C12H16Cu2N8 (Fdd2): theory against experiment

Volume. Calculations give 9.64 Å³/atom with r²SCAN+rVV10 and 10.12 Å³/atom with r²SCAN. In the lab it is 10.24 Å³/atom (296 K, diffraction).